First-principles data

r2SCAN0 gives monoclinic Na2Zn3(SeO3)4 in C2/c a theoretical minimum vertical gap between the valence and conduction bands of 6.41 eV.
DD-r2SCANH predicts that rock-salt calcia (on the r2SCAN structure) has a theoretical minimum vertical gap between the valence and conduction bands of 7.17 eV. In the lab, it shows a smallest direct gap of 7.08 eV (assigned to Γ though others put the least direct gap at X, at an unstated temperature).
r2SCANh gives γ-Ag2WO4 in Fd-3m a theoretical minimum vertical gap between the valence and conduction bands of 3.03 eV. Experiment gives it a band gap of 3.21 eV (powder, diffuse reflectance).
r2SCAN0 gives β-magnesium molybdate a theoretical minimum vertical gap between the valence and conduction bands of 6.52 eV. When MgMoO4 (C2/m) is measured, the optical gap is 4.97 eV (the energy at which the edge's Urbach tails converge, from 100 to 500 K, by optical absorption, on a single crystal).
G0W0@r2SCAN gives villiaumite (sodium fluoride) (on the r2SCAN structure) a theoretical minimum vertical gap between the valence and conduction bands of 11.82 eV. Measurements on it find a band gap of 12.0 eV (298 K, approximate value).
r2SCAN, corrected for spin-orbit coupling predicts that rhombohedral caesium germanium iodide has a theoretical minimum vertical gap between the valence and conduction bands of 1.05 eV. Measurements on it find a band gap of 1.51 eV (20 K, band-edge photoluminescence peak).
B3LYP gives delafossite LaCuO2 in R-3m a theoretical minimum vertical gap between the valence and conduction bands of 4.50 eV.
HSE06+D3 predicts that orthorhombic palladium disulfide in Pbca has a theoretical minimum vertical gap between the valence and conduction bands of 1.71 eV.
LC-ωPBE predicts that monoclinic LaSbS2Br2 in P2_1/c (on the r2SCAN+rVV10 structure) has a theoretical minimum vertical gap between the valence and conduction bands of 7.79 eV.
G0W0@r2SCAN predicts that BaHgSe2 in Pmc21 (on the r2SCAN+rVV10 structure) has a theoretical minimum vertical gap between the valence and conduction bands of 1.98 eV. Measurements on it find a band gap of 1.56 eV (optical diffuse reflectance spectroscopy).
r2SCAN0 predicts that rhombohedral bismuth(III) iodide (on the r2SCAN+rVV10 structure) has a theoretical minimum vertical gap between the valence and conduction bands of 3.94 eV. When BiI3 (R-3) is measured, the smallest direct gap is 1.96 eV (single crystal, spectroscopic ellipsometry).
B3LYP predicts that Sr2YbNbO6 in P21/c has a theoretical minimum vertical gap between the valence and conduction bands of 4.59 eV.
vdW-DF-cx predicts that orthorhombic CsDyZnTe3 in Cmcm (remark: 4f levels left out) has a theoretical minimum vertical gap between the valence and conduction bands of 1.28 eV. Experimentally, CsDyZnTe3 (Cmcm) has a band gap of 2.12 eV (orthorhombic, approximate).
HSE06 gives tetragonal gadolinium orthovanadate in I4_1/amd a theoretical minimum vertical gap between the valence and conduction bands of 4.62 eV.
HISS predicts that CeMoO4Cl in Pc (on the r2SCAN+U structure) has a theoretical minimum vertical gap between the valence and conduction bands of 3.88 eV.
vdW-DF2 predicts that orthorhombic barium dibromide in Pnma has a theoretical minimum vertical gap between the valence and conduction bands of 4.20 eV.